PBE predicts that a neutral missing Zr atom (VZr) (next to 2 C and 4 N) in Zr₂CN (P4/mmm) (32-site supercell) has an electronic density of states near the Fermi level (within about 0.4 eV) of 0.202 states/eV per atom. PBE gives zinc-blende AlN a V/N of 10.7 Å³ per atom. As measured, AlN (P63mc) has a volume of 10.43 Å³/atom (diffraction). rev-vdW-DF2 predicts that a sheet of SnCdS₂ (R3m) (3-layer-thick film) has a cleaving energy of 0.33 J/m^2. PBEsol predicts that rock-salt AgCl(001) surface (22.2 Å thick) has a CBM depth below vacuum of 4.69 eV. In the lab, AgCl (Fm-3m) shows an electron affinity of 3 eV. PBE gives PdPtSi (P31m) a unit-cell edge length a of 6.461 Å and a unit cell dimension c of 3.662 Å. PBE+D3(BJ) predicts that a sheet of MoSeS (P-3m1) (1 layer thick) (remark: doubtful) has an E_vac − E_VBM of 5.24 eV. PBE gives delta-WN(11-20) surface (5.7 Å thick) a surface energy per unit area of 1.64 J/m^2. LDA gives the (11-20) surface of B4N2AsP (R3m) (7.4 Å film) a workfunction of 4.89 eV. PBE+D4 predicts that a sheet of SbPO4 (P21/m) (1 layer) has an electron band mass of 1.45 m_e. PBE+D3(BJ) gives a sheet of Ga2SeS (P63mc) (1 layer) a theoretical minimum direct band gap of 2.338 eV. PBE+D3(BJ) gives a sheet of NbSSe (R3m) (2 layers) a ⟨dNN⟩ of 2.507 Å, a distance between the outermost atomic planes of 9.312 Å and an average layer-to-layer distance of 6.066 Å. PBEsol predicts that W replacing Mo (WMo) (next to 4 Ir and 8 Mo) in CuIrMo₆ (P4/mmm) (with 16.7% tungsten) has an electronic density of states near the Fermi level (within about 0.4 eV) of 0.833 states/eV per atom. PBEsol predicts that FeB₄(010) surface (Pnnm) (10.5 Å thick) has a ⟨dNN⟩ of 1.741 Å, a slab thickness between the outermost nuclei of 9.944 Å and a shortest interatomic distance d_min of 1.632 Å. PBE predicts that a (11-20) film of CaSi₂ (ca. 8 Å thick) has a workfunction of 3.82 eV. HSE06 predicts that tetragonal TiSrO₃(100) surface (5.6 Å thick) has a theoretical minimum direct band gap of 4.676 eV. In the lab, bulk TiSrO3 (perovskite, I4/mcm) shows a band gap of 3.26 eV (single crystal, 3 K, optical absorption). r2SCAN predicts that VO₂(R) (remark: doubtful: it includes the strain energy of another functional's geometry) has a formation energy per atom of -2.62 eV per atom. Experiment gives it a formation enthalpy of -713 kJ/mol (tetragonal). PBEsol predicts that Ga₂InAs₃ (P2₁) has a unit-cell edge length a of 4.093 Å, a cell parameter along the b axis of 6.751 Å and a unit cell dimension c of 10.90 Å. PET-OMat-S (machine-learned potential) gives CoRh(10-10) surface (R-3m) (6.1 Å thick) a surface energy per unit area of 2.24 J/m^2. LDA predicts that a neutral missing Si atom (VSi) (next to 1 C) in Si₃CGe₂ (P3m1) (24-site supercell) has an electronic density of states near the Fermi level (within about 0.4 eV) of 0.241 states/eV per atom. PBE predicts that MoW₂ (C2/m) has a unit-cell edge length a of 10.05 Å, a cell parameter along the b axis of 3.174 Å, a unit cell dimension c of 6.345 Å, a D_calc of 16.04 g/cm3, a ⟨dNN⟩ of 2.748 Å and a lattice angle β of the conventional cell of 108.4 degrees. vdW-DF-C09 gives hcp Ir(0001) surface (P6₃/mmc) (11.1 Å thick) a workfunction of 5.33 eV. Experimentally, Ir (Fm-3m) has a work function of 5.67 eV (one particular crystal face). PET-MAD-S 1.6 (machine-learned potential) predicts that a neutral missing Rh atom (VRh) in AlRhRu (I4mm) (relative to the pure elements, supercell of 27 atoms) has an E_form of 1.88 eV. PBEsol gives a sheet of Hf₄Se₃S₅ an E_vac − E_VBM of 5.84 eV. PBEsol predicts that NbTiO₄(100) surface (Cmmm) (6.6 Å thick) has an electronic density of states near the Fermi level (within about 0.2 eV) of 0.458 states/eV per atom.